Calculated properties

Q: What does hybrid DFT (HSE06) give for Ge5Si7 (No. 8)?
A: The theoretical largest spacing between adjacent energy levels near the Fermi level is 1.143 eV and the theoretical energy separation between the highest filled and lowest empty states is 1.143 eV.

Q: What does DFT-PBE give for a substitutional In impurity at the Ga site in α-Ga2O3 (No. 167) (site fraction 1/16)?
A: The theoretical largest spacing between adjacent energy levels near the Fermi level is 2.244 eV and the theoretical energy separation between the highest filled and lowest empty states is 2.244 eV.
Experimentally, undoped Ga2O3 (α, corundum, R-3c) has a band gap of 5.1 eV.

Task: estimate the DFT-PBEsol result for a neutral Sn vacancy in half-Heusler TiPtSn (F-43m) (24-atom cell).
Answer: theoretical largest spacing between adjacent energy levels near the Fermi level 0.215 eV and theoretical energy separation between the highest filled and lowest empty states 0.000 eV

Q: What does DFT-PBEsol give for Cd substituting for Ga in Sc2InGaO6 (R3) (1 in 4)?
A: The theoretical largest spacing between adjacent energy levels near the Fermi level is 2.829 eV and the theoretical energy separation between the highest filled and lowest empty states is 0.000 eV.

Task: estimate the DFT (LDA) result for a neutral H interstitial in wurtzite AlAs (36-atom supercell).
Answer: theoretical largest spacing between adjacent energy levels near the Fermi level 1.541 eV and theoretical energy separation between the highest filled and lowest empty states 0.000 eV
As measured, undoped AlAs (F-43m) has a band gap of 2.16 eV.

Task: estimate the PBE+D3(BJ) result for a substitutional N impurity at the O site (site 4 of 4) in GeC3O8 (No. 5) (12.5% N-doped).
Answer: theoretical largest spacing between adjacent energy levels near the Fermi level 2.627 eV and theoretical energy separation between the highest filled and lowest empty states 0.916 eV

Q: What does hybrid DFT (HSE06) give for a substitutional Li impurity at the Zn site in ZnGaAlO4 (No. 74) (site fraction 1/4)?
A: The theoretical largest spacing between adjacent energy levels near the Fermi level is 4.743 eV, the theoretical energy separation between the highest filled and lowest empty states is 0.000 eV, the net spin magnetisation per cell is 1 Bohr magnetons and the maximum local spin moment is 0.194 Bohr magnetons.

Task: estimate the DFT-PBEsol result for a neutral O interstitial in Mg2InGa3O8 (R-3m) (28-atom cell).
Answer: theoretical largest spacing between adjacent energy levels near the Fermi level 2.241 eV and theoretical energy separation between the highest filled and lowest empty states 2.241 eV

Q: What does hybrid DFT (HSE06) give for PbF2 (No. 166) (ε_biaxial = -3%, strain plane (111))?
A: The theoretical largest spacing between adjacent energy levels near the Fermi level is 5.706 eV and the theoretical energy separation between the highest filled and lowest empty states is 5.706 eV.
In experiments on unstrained PbF2 (phase not stated), the band gap is 5.8 eV (300 K).

Q: What does DFT (r2SCAN) give for a substitutional Zn impurity at the In site in InF3 (No. 167) (site fraction 1/8)?
A: The theoretical largest spacing between adjacent energy levels near the Fermi level is 4.402 eV and the theoretical energy separation between the highest filled and lowest empty states is 0.000 eV.
When undoped InF3 (R-3c) is measured, the band gap is 8.2 eV.

Q: What does DFT-PBE give for a substitutional In impurity at the Mg site in MgCdZn2O4 (No. 6) (site fraction 1/4)?
A: The theoretical largest spacing between adjacent energy levels near the Fermi level is 0.416 eV and the theoretical energy separation between the highest filled and lowest empty states is 0.000 eV.

Q: What does HSEsol give for zhangpeishanite (BaFCl)?
A: The theoretical largest spacing between adjacent energy levels near the Fermi level is 6.721 eV and the theoretical energy separation between the highest filled and lowest empty states is 6.721 eV.

Q: What does DFT-PBE give for a 2D sheet of BiSbSeTe2?
A: The theoretical largest spacing between adjacent energy levels near the Fermi level is 0.572 eV and the theoretical energy separation between the highest filled and lowest empty states is 0.572 eV.

Task: estimate the DFT (r2SCAN) result for MgSiAs2O8 (No. 38).
Answer: theoretical largest spacing between adjacent energy levels near the Fermi level 2.887 eV and theoretical energy separation between the highest filled and lowest empty states 2.887 eV

Q: What does SCAN give for a substitutional Ta impurity at the Zr site (site 1 of 3) in HfZr3S8 (No. 6) (site fraction 1/6)?
A: The theoretical largest spacing between adjacent energy levels near the Fermi level is 1.087 eV and the theoretical energy separation between the highest filled and lowest empty states is 0.000 eV.

Task: estimate the DFT-PBEsol result for Sc2InN3 (P-3m1).
Answer: theoretical largest spacing between adjacent energy levels near the Fermi level 0.750 eV and theoretical energy separation between the highest filled and lowest empty states 0.750 eV

Task: estimate the hybrid DFT (HSE06) result for a substitutional La impurity at the Ca site (6-fold site) in Ca3AsSb (No. 25) (5.56% La-doped, at a (001) biaxial strain of -1% (ordered structure's axes)).
Answer: theoretical largest spacing between adjacent energy levels near the Fermi level 0.844 eV, theoretical energy separation between the highest filled and lowest empty states 0.178 eV, net spin magnetisation per cell 1 Bohr magnetons and maximum local spin moment 0.052 Bohr magnetons

Task: estimate the HSE06@PBE result for a substitutional N impurity at the O site in α-Al2O3 (site fraction 1/24).
Answer: theoretical largest spacing between adjacent energy levels near the Fermi level 4.064 eV, theoretical energy separation between the highest filled and lowest empty states 2.870 eV, net spin magnetisation per cell 1 Bohr magnetons and maximum local spin moment 0.267 Bohr magnetons
In experiments on undoped Al2O3 (sapphire, R-3c), the band gap is 9.0 eV.

Task: estimate the GFN1-xTB (tight binding) result for a neutral Se-on-S antisite (site 6 of 7) in W2Mo2S7Se (Pm) (24-atom cell).
Answer: theoretical largest spacing between adjacent energy levels near the Fermi level 1.406 eV and theoretical energy separation between the highest filled and lowest empty states 1.406 eV

Task: estimate the HSE06@PBE result for the neutral S vacancy (site 4 of 4) in W3MoS8 (No. 25) (24-atom supercell).
Answer: theoretical largest spacing between adjacent energy levels near the Fermi level 0.745 eV and theoretical energy separation between the highest filled and lowest empty states 0.745 eV
Experiment gives Mo0.25W0.75S2 (alloy, P63/mmc) a band gap of 2.27 eV (1 layer, 300 K, scanning tunnelling spectroscopy).

Task: estimate the PBE0 result for a neutral Na-on-Lu antisite in LuNaSSe (I41md) (32-atom cell) (remark: doubtful: the moment doesn't fit the electron count, so bands are partly filled on this k-mesh).
Answer: theoretical largest spacing between adjacent energy levels near the Fermi level 2.946 eV, theoretical energy separation between the highest filled and lowest empty states 0.000 eV, net spin magnetisation per cell 1.25 Bohr magnetons and maximum local spin moment 0.194 Bohr magnetons

Q: What does DFT-PBEsol give for Mn substituting for Zn (site 3 of 3) in MgZn3O4 (P3m1) (1 in 12) (remark: doubtful)?
A: The theoretical largest spacing between adjacent energy levels near the Fermi level is 0.406 eV.
In the lab, MgZn3O4 (alloy, P63mc) shows a band gap of 3.83 eV (film, optical absorption).

Task: estimate the hybrid DFT (HSE06) result for a neutral Ge-on-Si antisite (site 4 of 7) in Sn2GeSi7 (No. 44) (30-atom supercell).
Answer: theoretical largest spacing between adjacent energy levels near the Fermi level 0.482 eV and theoretical energy separation between the highest filled and lowest empty states 0.482 eV

Task: estimate the DFT (r2SCAN) result for a substitutional Cd impurity at the In site (site 4 of 4) in In4P3As (No. 160) (site fraction 1/16).
Answer: theoretical largest spacing between adjacent energy levels near the Fermi level 0.718 eV and theoretical energy separation between the highest filled and lowest empty states 0.000 eV